Task: estimate the an optimally tuned hybrid with spin-orbit coupling result for cubic barium zirconate in Pm-3m (based on the r2SCAN crystal structure).
Answer: computed smallest valence-to-conduction band separation at the same k-point 5.50 eV
When BaZrO3 (Pm-3m) is measured, the smallest direct gap is 4.86 eV (cubic perovskite, UV-visible transmittance).

Task: estimate the revPBE+D3 result for ScPd in Pm-3m.
Answer: volume per atom 17.1 Å³/atom
In the lab, ScPd (Pm-3m) shows a volume of 17.69 Å³/atom (diffraction).

Q: What does r2SCAN give for magnesite (magnesium carbonate) in R-3c?
A: The atomisation energy per atom is 5.76 eV per atom.
In the lab, it shows a cohesive energy of 2707.7 kJ/mol (298.15 K, atomisation enthalpy at 298 K).

Task: estimate the PBE+D3 result for eta-TiNi3 in P63/mmc.
Answer: formation enthalpy -0.52 eV per atom
Experiment gives it a formation enthalpy of -140 kJ/mol (D024).

Q: What does MACE-MPA-0 (a learned potential that was trained on PBE), at its own relaxed structure and not DFT's give for FeB-type LaSi in Pnma?
A: The formation enthalpy is -0.76 eV per atom.
In the lab, LaSi (Pnma) shows a formation enthalpy of -130 kJ/mol (298 K).

Q: What does revPBE+D3 give for monoclinic copper(II) fluoride?
A: The volume per atom is 12.2 Å³/atom.
Measurements on it find a volume of 11.45 Å³/atom (diffraction).

Task: estimate the revPBE result for willemite-type zinc germanate.
Answer: computed smallest valence-to-conduction band separation at the same k-point 1.99 eV
When Zn2GeO4 (R-3) is measured, the band gap is 4.4 eV (powder, diffuse reflectance).

Q: What does PBEsol give for strontium azide in Fddd?
A: The volume per atom is 14.7 Å³/atom.

Q: What does AM05 give for nitinol austenite?
A: The B0 is 176 GPa.
As measured, it has a bulk modulus of 140 GPa (B2).

Q: What does r2SCAN+D4 give for delta-MoN in P63mc?
A: The lattice parameter a is 5.720 angstrom and the unit-cell parameter c is 5.625 angstrom.
Measurements on MoN (P63mc) find a = 5.725, c = 5.608 Å (hexagonal, N superlattice).

Task: estimate the RPBE result for D8₈ Mn5Si3.
Answer: magnetic moment 1.52 μ_B/atom

Task: estimate the HSE06 result for Ta4AlC3 in P63/mmc.
Answer: B0 258 GPa
When it is measured, the bulk modulus is 261 GPa (high-pressure X-ray diffraction).

Task: estimate the r2SCAN+D3 result for triiron phosphide in I-4.
Answer: formation enthalpy -0.30 eV per atom
Experiment gives Fe3P (I-4) a formation enthalpy of -163 kJ/mol (tetragonal).

Task: estimate the BEEF-vdW result for Sm4GaSbS9 in Aea2.
Answer: volume per atom 23.6 Å³/atom
Experimentally, Sm4GaSbS9 (Aea2) has a volume of 22.52 Å³/atom (293 K, diffraction).

Task: estimate the SCAN result for barium orthotitanate in P2_1/c.
Answer: volume per atom 17.7 Å³/atom
In the lab, it shows a volume of 17.65 Å³/atom (diffraction).

Q: What does B3LYP give for Cs2ZnGe3Te8 in P2_12_12_1 (remark: it relaxed far from the starting structure)?
A: The volume per atom is 45.1 Å³/atom.
Experimentally, Cs2ZnGe3Te8 (P212121) has a volume of 35.86 Å³/atom (293 K, diffraction).

Task: estimate the PBE0 result for zinc-blende GaAs in F-43m.
Answer: static k value 12.6
Experiment gives it a static permittivity of 12.9 (zincblende, 300 K).

Task: estimate the PBEsol result for CdCl2-type cobalt(II) chloride.
Answer: formation enthalpy -0.60 eV per atom
In the lab, it shows a formation enthalpy of -313 kJ/mol (298 K, assessed thermochemical data).

Task: estimate the r2SCAN result for Tl2O in R-3m.
Answer: volume per atom 23.8 Å³/atom
In experiments on it, the volume is 22.51 Å³/atom (diffraction).

Task: estimate the revPBE+D3 result for olivine-type lithium nickel phosphate (remark: D3 may have made this false).
Answer: volume per atom 9.8 Å³/atom
Measurements on LiNiPO4 (Pnma) find a volume of 9.81 Å³/atom (diffraction).

Q: What does HSE06+D3 give for K3SmGa3B12S12I in P6_322?
A: The volume per atom is 20.0 Å³/atom.
As measured, it has a volume of 21.05 Å³/atom (293 K, diffraction).

Q: What does DD-RSH-CAM with spin-orbit coupling give for rock-salt LiBr in Fm-3m (on the r2SCAN structure)?
A: The computed smallest valence-to-conduction band separation at the same k-point is 7.61 eV.
In experiments on LiBr (Fm-3m), the band gap is 7.6 eV.

Task: estimate the r2SCAN0 result for triclinic copper tungstate (remark: in its own antiferromagnetic order).
Answer: magnetic moment 0.00 μ_B/atom

Q: What does r2SCAN+rVV10, corrected for spin-orbit coupling give for LaOs2 in P63/mmc?
A: The formation enthalpy is -0.07 eV per atom.

Task: estimate the BLYP result for layered perovskite distrontium ruthenate in I4/mmm.
Answer: aggregate shear modulus 62.2 GPa, tensile modulus (isotropic) 160 GPa, isotropic Poisson's ratio 0.284, second-order elastic constant C11 223 GPa, second-order elastic constant C12 81.9 GPa and second-order elastic constant C13 73.8 GPa
Measurements on it find a shear modulus of 66.79 GPa (single crystal, 295 K), a C11 of 232 GPa (single crystal, 300 K, resonant ultrasound spectroscopy), a C12 of 128 GPa (single crystal, 4 K, pulse-echo ultrasound) and a C13 of 85 GPa (tetragonal layered perovskite, single crystal, 4 K, resonant ultrasound spectroscopy).

Task: estimate the PET-OMATPES (a learned potential that was trained on r2SCAN), at its own relaxed structure and not DFT's result for U3Si in I4/mcm.
Answer: formation enthalpy -0.26 eV per atom
As measured, it has a formation enthalpy of -105 kJ/mol (at 298 K, by calorimetry).

Q: What does revTPSS give for the Sc-Au compound ScAu2 in I4/mmm?
A: The volume per atom is 17.9 Å³/atom.

Task: estimate the HSE06+D3 result for perovskite terbium scandate.
Answer: formation enthalpy -3.81 eV per atom

Task: estimate the vdW-DF2 result for olivine-type Cd2GeO4 in Pnma.
Answer: formation enthalpy -1.50 eV per atom

Q: What does r2SCAN0 give for IrSe2 in Pnma?
A: The computed E_gap is 1.58 eV.
As measured, IrSe2 (Pnma) has an optical gap of 1.0 eV (298 K, approximate).

Task: estimate the r2SCAN-L result for β-lead(II) fluoride.
Answer: zone-center TO phonon frequency 102 cm⁻¹
In the lab, it shows a zone-centre TO phonon of 103 cm⁻¹ (fluorite, F1u mode, infrared).

Q: What does vdW-DF-cx give for D022 VNi3?
A: The formation enthalpy is -0.27 eV per atom.